DFT results

rev-vdW-DF2 run on rock-salt uranium monoxide finished: magnetization M = 0.95 μ_B/atom
vdW-DF-cx run on UB₄ (uranium tetraboride) (P4/mbm, #127) finished: E_f = -0.50 eV per atom [measured: formation enthalpy = -245.7 kJ/mol, or -0.5093 eV/atom (298 K)]
r2SCAN meta-GGA run on ZnWO₄ (zinc tungstate) (P2/c, #13) finished: a = 4.678 angstrom, b-axis lattice constant = 5.723 angstrom, lattice parameter c = 4.919 angstrom [measured: a = 4.68, b = 5.712, c = 4.933 Å (wolframite, powder x-ray diffraction, on the paper's own axes)]
r²SCAN+D3 run on Zr₂Ag (I4/mmm, #139) finished: E_f = -0.10 eV per atom
r²SCAN+D3 run on hcp osmium finished: longitudinal acoustic velocity (vL) = 6.02 km s⁻¹, S-wave velocity VS = 3.56 km s⁻¹, θ_Debye = 488 K [measured: longitudinal speed of sound = 5750 m/s (polycrystal, 293 K), transverse speed of sound = 3340 m/s (hcp), Debye temperature = 500 K (compiled low-temperature limit)]
rVV10 run on B2 NiAl (Pm-3m) finished: V/N = 12.2 Å3/atom [measured: volume = 11.96 Å³/atom (diffraction)]
HLE17 run on c-zirconium(IV) nitride (I4̄3d, #220), r²SCAN-relaxed geometry finished: computed band gap = 1.00 eV [measured: band gap = 1.6 eV (cubic Th3P4 type, direct; spectroscopy combined with theory, soft X-ray spectroscopy)]
DFT-LDA run on Cu₄O₃ (I4₁/amd, #141) finished: E_f = -0.65 eV per atom